Calculated properties

| formula | symmetry | case | experiment | theory | remark | result |
|---|---|---|---|---|---|---|
| orthorhombic Hf4CN2 | #67 | at 10 GPa | - | DFT (r2SCAN) | - | lattice constant a 6.340 angstrom; unit-cell edge length b 9.019 angstrom; c-axis lattice parameter 6.338 angstrom; crystallographic density Dx 13.82 g/cc; average nearest-neighbor distance 2.210 angstrom; shortest Hf–X distance (X in the first shell) 2.168 angstrom |
| LaCrGe3 | P63/mmc | -2% biaxial strain in the (0001) plane | unstrained LaCrGe3 (hexagonal, P63/mmc): saturation moment per atom = 0.25 μB | revPBE | - | net spin moment 0.25 μB per atom |
| HfTi2O6 | C2 | +3% shear strain between [010] and [100] | - | DFT-PBEsol | - | average nearest-neighbor distance 1.821 angstrom; shortest O–X distance (X in the first shell) 1.802 angstrom; maximum distance from O to its first-shell neighbors 1.949 angstrom |
| SnSe2 | - | 2D slab, biaxial in-plane strain ε = -1.2% | - | DFT (LDA) | - | ionization potential 5.98 eV |
| cubic Ba2PbTiO6 | #225 | - | - | DFT-PBEsol | - | atomic volume 14.0 Å3/atom |
| CsCl-type FeSi | - | - | FeSi (P213): formation enthalpy = -80.3 kJ/mol (298 K) | MACE-MPA-0 (machine-learned potential) | - | enthalpy of formation -0.52 eV atom⁻¹ |
| WMoO6 | - | 2D slab, biaxial in-plane strain ε = +1.2% | - | DFT-PBE | doubtful | workfunction 7.87 eV |
| monoclinic Ta3NbCN3 | #8 | at 12 GPa | - | DFT (LDA) | - | density of states within about 0.2 eV of the Fermi energy 0.316 states/eV per atom |
| orthorhombic Ru2RhCo | #25 | - | - | DFT-PBEsol | - | maximum distance from Co to its first-shell neighbors 2.665 angstrom |
| pyrochlore Y2Mn2O7 | - | - | - | DFT-PBEsol | - | me* 0.85 m0 |
| orthorhombic Ti4Si3Ge | #69 | under uniaxial strain of -1.2% in the [001] direction | - | DFT (r2SCAN) | - | atomic volume 14.8 Å3/atom |
| rhombohedral NbMn6O12 | #148 | - | - | PBE+U | - | atomic volume 10.8 Å3/atom |